Computed values

Task: estimate the SevenNet-l3i5 (machine-learned potential) result for LiYS2 in #141 (-0.8% biaxial strain in the (001) plane).
Answer: V/N 20.6 Å³/atom

Task: estimate the SCAN+rVV10 result for CsBH4 (cesium tetrahydroborate) in #216.
Answer: V/N 15.7 Å³/atom

Measurements on ZrSi2 (Cmcm) find a volume of 16.79 Å³/atom (diffraction).
Task: estimate the MACE-MPA-0 (machine-learned potential) result for ZrSi2 in P6222.
Answer: V/N 16.2 Å³/atom

Task: estimate the optB88-vdW result for YTi2Ir2 in #69.
Answer: V/N 19.3 Å³/atom

Q: What does GFN1-xTB (tight binding) give for In5As4Sb in #119?
A: The V/N is 29.4 Å³/atom.

Task: estimate the rev-vdW-DF2 result for MoSeTe in #160 (+3% biaxial strain in the (0001) plane).
Answer: V/N 23.8 Å³/atom

Q: What does BEEF-vdW give for Rb2TeBr4I2 in C2/m?
A: The V/N is 42.6 Å³/atom.

Q: What does r²SCAN+rVV10 give for AuGaTe2 in #156?
A: The V/N is 28.6 Å³/atom.